We ran PBEsol+DMFT at 600 K on CaCoF4 (calcium cobalt fluoride) (space group No. 13) (double counting: following, kelvin: 600) and found that its DMFT magnetic-ion character of the band-edge states (lesser of the two edge values, 0 if there is no gap or a broad band defines it) is 96 % and its average long-lived magnetic moment of the Co atoms from DMFT is 2.9 Bohr magnetons.
When ThPtP (thorium platinum phosphide) (space group No. 187) is calculated with DFT (PBEsol), the average volume per atom is 19.8 Å³/atom.
We ran r2SCAN meta-GGA on Ca2Co2GaSi3 (calcium cobalt gallium silicide) (space group No. 38) and found that its E_f is -0.50 eV per atom.
When BaAgO2Cl (space group Fmmm) is calculated with r2SCAN+rVV10, the bulk modulus B is 55 GPa.
When Ba1 Se3 Si1 (space group No. 12) is calculated with r2SCAN+rVV10, the ρ is 4.44 g/cm³, the formation energy ΔEcp relative to the most competing phases is 29 meV/atom and the cohesive energy per atom is 4.35 eV per atom.
We ran r2SCAN meta-GGA on ThFeP2 (thorium iron phosphide) (space group No. 66) and found that its magnetic moment is 0.00 μB per atom.
When BaCuScSe3 (barium copper scandium selenide) (space group No. 63) is calculated with DFT (PBE), the E_f is -1.50 eV per atom.
When Br6 Cl6 Mn5 (space group No. 1) is calculated with r2SCAN+rVV10, the average volume per atom is 25.1 Å³/atom.
We ran r2SCAN meta-GGA on CaHo2ZrN4 (calcium holmium zirconium nitride) (space group No. 42) and found that its ρ is 7.72 g/cm³ and its formation energy ΔEcp relative to the most competing phases is 33 meV/atom.
We ran r2SCAN+U+rVV10 on H3 Mn1 O3 (space group No. 9) and found that its computed smallest direct gap is 0.46 eV.
When Cl8 N4 Tc3 W1 (space group No. 5) is calculated with r2SCAN meta-GGA, the ρ is 4.03 g/cm³, the formation energy ΔEcp relative to the most competing phases is 137 meV/atom and the cohesive energy per atom is 4.11 eV per atom.
When B2 Ca1 O4 (space group No. 40) (spin-unpolarized) is calculated with DFT (PBE), the ρ is 2.87 g/cm³ and the cohesive energy per atom is 6.51 eV per atom. In experiments on B2 Ca1 O4 (calciborite, Pccn), the density is 2.885 g/cm³ (X-ray density).
When PrAgS2 (praseodymium silver sulfide) (space group No. 113) is calculated with r2SCAN meta-GGA, the E_f is -1.53 eV per atom.
When CrFeCoSi (chromium iron cobalt silicide) (space group No. 216) is calculated with r2SCAN meta-GGA, the average volume per atom is 10.8 Å³/atom.
When CaReO3 (calcium rhenium oxide) (space group No. 2) is calculated with r2SCAN meta-GGA, the maximum local magnetic moment is 0.85 Bohr magnetons, the μ_0M_s is 0.00 T and the energy by which FM order is favored over the best competing order is -99 meV per magnetic atom.
When PbBiSbTe4 (space group R3m) is calculated with HSE06 hybrid DFT, the computed bandgap energy is 0.91 eV.
We ran r2SCAN+rVV10 on TaSF3 (space group Immm) and found that its ρ is 4.92 g/cm³, its formation energy ΔEcp relative to the most competing phases is 127 meV/atom and its cohesive energy per atom is 5.50 eV per atom.
We ran r2SCAN meta-GGA on MnAs (manganese arsenide) (space group No. 194) and found that its average volume per atom is 17.9 Å³/atom. Measurements on MnAs (Pnma) find a volume of 16.73 Å³/atom (diffraction).
We ran HSE06 hybrid DFT on Ag4 As1 K1 O4 (space group No. 216) and found that its computed smallest direct gap is 2.70 eV.
We ran r2SCAN meta-GGA on Fe11Si5 (iron silicide) (space group No. 221) and found that its average volume per atom is 10.6 Å³/atom.
When CaCdZn intermetallic (space group No. 187) is calculated with DFT (PBEsol), the ρ is 5.29 g/cm³ and the density of states at the Fermi energy is 0.63 per eV per atom.
We ran r2SCAN meta-GGA on MgCoNi intermetallic (space group No. 38) and found that its magnetic moment is 0.66 μB per atom.
When TaNi3 (space group P4/mmm) (no spin) is calculated with r2SCAN meta-GGA, the average volume per atom is 12.0 Å³/atom. In experiments on TaNi3 (Pmmn), the volume is 12.34 Å³/atom (diffraction).
When SrLaVTcO6 (space group P21) is calculated with r2SCAN meta-GGA, the E_f is -2.87 eV per atom.
We ran r2SCAN+rVV10 on Sr(H2PO4)2·H2O (space group No. 2) and found that its magnetic moment is 0.00 μB per atom.
When FeCoSi (iron cobalt silicide) (space group No. 62) is calculated with r2SCAN meta-GGA, the shear modulus μ is 88 GPa and the Young's modulus E is 231 GPa.
When NaOH·3H2O (space group No. 4) is calculated with r2SCAN+rVV10, the computed bandgap energy is 5.20 eV.
We ran the Bethe-Salpeter equation (on r2SCAN's bands) on Lu1 N1 S2 Zr1 (space group No. 14) and found that its Eb^BSE (lowest singlet exciton) is 0.179 eV and its energy separation from S1 to the first bright excitonic state is 28 meV.
We ran r2SCAN meta-GGA on Ca2MnOsO6 (calcium manganese osmium oxide) (space group No. 11) and found that its maximum local magnetic moment is 3.16 Bohr magnetons, its μ_0M_s is 0.00 T and its Fermi-level spin polarization magnitude is 0.0 %.
When NiCrO3 (nickel chromium oxide) (space group No. 161) is calculated with r2SCAN+rVV10, the maximum local magnetic moment is 2.20 Bohr magnetons, the μ_0M_s is 1.01 T, the Fermi-level spin polarization magnitude is 100 % and the energy by which FM order is favored over the best competing order is 26 meV per magnetic atom.
We ran r2SCAN meta-GGA on LuMnRu2 intermetallic (space group No. 225) and found that its ρ is 11.36 g/cm³, its cohesive energy per atom is 5.21 eV per atom and its density of states at the Fermi energy is 0.751 per eV per atom.
When Cu(IO3)2 (space group P21) is calculated with r2SCAN+D4, the ρ is 5.34 g/cm³ and the formation energy ΔEcp relative to the most competing phases is -50 meV/atom. Experimentally, it has a density of 5.275 g/cm³ (α, monoclinic).